{"formula": "Li3NbSeTe3", "sg": "R3m", "xc": "DFT-PBEsol", "mean atomic volume [A^3/atom]": 25.4}
{"formula": "LuCoH6", "sg": "R-3m", "case": "+0.75% biaxial strain in the (0001) plane", "xc": "DD-RSH-CAM", "theoretical direct gap E_g,dir [eV]": 3.555}
{"formula": "Fe2CoSi", "sg": "F-43m", "case": "on the lattice of Fe2CoGe", "xc": "BEEF-vdW", "DOS within ~0.2 eV of E_F [states/eV per atom]": 0.547, "mean Fermi velocity ⟨v_F⟩ [10⁵ m/s]": 3.459, "spin polarisation of the electronic states near the Fermi level [%]": 10.26, "highest spin magnetic moment among all atomic sites [μ_B]": 2.693}
{"formula": "ordered Rb0.5Cs0.25K0.25AgS", "sg": "C2/m", "xc": "DFT (r2SCAN)", "directionally averaged hole effective mass (harmonic mean) [m0]": 0.263}
{"formula": "ordered CsVTe0.5S0.5Se2", "sg": "P1", "xc": "MACE-MPA-0 (machine-learned potential)", "mean atomic volume [A^3/atom]": 33.8}
{"formula": "cubic perovskite CsCaBr3", "sg": "Pm-3m", "case": "+1% uniaxial strain along [001], other dimensions held", "xc": "CHGNet 0.3.0 (machine-learned potential)", "E_strain [meV per atom]": 0.392, "σ (uniaxial, tension positive) [GPa]": 0.313}
{"formula": "TaO2", "sg": "P-3m1", "xc": "rVV10", "DOS within ~0.2 eV of E_F [states/eV per atom]": 0.747, "mean Fermi velocity ⟨v_F⟩ [10⁵ m/s]": 2.975}
{"formula": "ordered Ba0.5Ca0.5IrGe3", "sg": "Amm2", "case": "at 6 GPa", "xc": "MACE-MPA-0 (machine-learned potential)", "mean atomic volume [A^3/atom]": 19.7}
{"formula": "Zr2VC3", "sg": "P-3m1", "xc": "DFT (r2SCAN)", "crystal density [g/cm3]": 6.415, "⟨d_NN⟩ [Å]": 2.244, "lattice constant a [Å]": 3.210, "c-axis lattice parameter [Å]": 7.816, "average of the 6 shortest interatomic distances from the Zr site [Å]": 2.314}
{"formula": "ordered Sr0.5Ca0.5HfN2", "sg": "P4mm", "xc": "hybrid DFT (HSE06)", "crystal density [g/cm3]": 6.927, "⟨d_NN⟩ [Å]": 2.135, "lattice constant a [Å]": 3.979, "c-axis lattice parameter [Å]": 8.186, "average of the 5 shortest interatomic distances from the Hf site [Å]": 2.112}
{"formula": "zinc blende ZnO", "case": "+1.2% uniaxial strain along [001]", "xc": "DFT (r2SCAN)", "mean atomic volume [A^3/atom]": 11.8, "experiment": "unstrained ZnO (P63mc): volume = 11.90 Å³/atom (293 K, diffraction)"}
{"formula": "PdAg", "sg": "Fd-3m", "xc": "hybrid DFT (HSE06)", "theoretical band gap [eV]": 0.00}
{"formula": "CuSbSn", "sg": "F-43m", "xc": "DFT-PBEsol", "mean atomic volume [A^3/atom]": 22.5}
{"formula": "MnPtCu2", "sg": "I4/mmm", "xc": "BLYP", "net spin moment [μB/atom]": 1.02}
{"formula": "Re5Ga", "sg": "Cmmm", "xc": "DFT-PBEsol", "E_f [eV/atom]": 0.17}
{"formula": "ordered In0.5Ga0.5As0.5Sb0.5", "sg": "P21/m", "case": "on the lattice of InGaPSb", "xc": "DFT-PBEsol", "remark": "without LO-TO splitting", "highest Γ-point phonon frequency [cm-1]": 217}
{"formula": "Zr2TiSSe5", "sg": "Cm", "case": "at 2 GPa", "xc": "DFT (LDA)", "DOS within ~0.2 eV of E_F [states/eV per atom]": 0.204}
{"formula": "CuAu-I Ga0.5Al0.5As", "case": "-1.5% biaxial strain in the (100) plane", "xc": "DFT (r2SCAN)", "E_strain [meV per atom]": 5.466, "mean in-plane stress σ_∥ (positive = tensile) [GPa]": -2.526}
{"formula": "Na2CaHfTe4", "sg": "P2/m", "xc": "DFT (LDA)", "remark": "without LO-TO splitting", "highest Γ-point phonon frequency [cm-1]": 216}
{"formula": "La2Cu", "sg": "I4/mcm", "xc": "hybrid DFT (HSE06)", "DOS within ~0.2 eV of E_F [states/eV per atom]": 1.032, "shear modulus (VRH average) [GPa]": 5.24, "Hill-averaged Young's modulus [GPa]": 14.96, "single-crystal elastic constant C11 [GPa]": 54.16, "single-crystal elastic constant C12 [GPa]": 37.73, "single-crystal elastic constant C13 [GPa]": 31.14}
{"formula": "MoNi", "sg": "P4/nmm", "xc": "AM05", "DOS within ~0.2 eV of E_F [states/eV per atom]": 1.208, "mean Fermi velocity ⟨v_F⟩ [10⁵ m/s]": 2.158}
{"formula": "MgPt2Si2", "sg": "C2/m", "xc": "DFT (LDA)", "DOS within ~0.2 eV of E_F [states/eV per atom]": 0.278}
{"formula": "FeSi2", "sg": "Fm-3m", "case": "+1% biaxial strain in the (111) plane, other dimensions held", "xc": "DFT (r2SCAN)", "DOS within ~0.2 eV of E_F [states/eV per atom]": 0.859, "mean Fermi velocity ⟨v_F⟩ [10⁵ m/s]": 4.187, "E_strain [meV per atom]": 3.293, "mean in-plane stress σ_∥ (positive = tensile) [GPa]": 3.971}
{"formula": "Zn4InGaO7", "sg": "P63/mmc", "case": "-1.2% biaxial strain in the (0001) plane", "xc": "DD-r²SCANH", "theoretical direct gap E_g,dir [eV]": 3.768}
{"formula": "Sn2TaSe4Te2", "sg": "C2/m", "case": "-1% biaxial strain in the (001) plane", "xc": "optB86b-vdW", "DOS within ~0.2 eV of E_F [states/eV per atom]": 0.505}
{"formula": "SrPb5Te6", "sg": "C2/m", "xc": "RS-DDH", "theoretical direct gap E_g,dir [eV]": 1.389}
{"formula": "CsPb2F5", "sg": "I4/mmm", "case": "+1.6% uniaxial strain along [100], other dimensions held", "xc": "DFT (r2SCAN)", "E_strain [meV per atom]": 1.432, "σ (uniaxial, tension positive) [GPa]": 1.469}
{"formula": "LaCo2Ga2B", "sg": "P4/mmm", "xc": "DFT-PBEsol", "single-crystal elastic constant C13 [GPa]": 77.14, "single-crystal elastic constant C33 [GPa]": 196.6, "single-crystal elastic constant C44 [GPa]": 90.82, "highest spin magnetic moment among all atomic sites [μ_B]": 0.647, "ν_VRH": 0.247, "speed of sound (longitudinal, polycrystalline) [km/s]": 5.568}
{"formula": "Al2AsBi", "sg": "I-42d", "xc": "LC-ωPBE", "theoretical direct gap E_g,dir [eV]": 5.499}
{"formula": "MnBi2O6", "sg": "P-31m", "xc": "DFT (r2SCAN)", "remark": "not the ground state", "mean atomic volume [A^3/atom]": 12.5}
{"formula": "Cd3HgZn2Te6", "sg": "P3m1", "case": "at 1 GPa", "xc": "HISS+SOC", "mean atomic volume [A^3/atom]": 31.9}
{"formula": "ZnBeSi2As4", "sg": "I-4", "xc": "DFT-PBEsol", "E_f [eV/atom]": -0.18}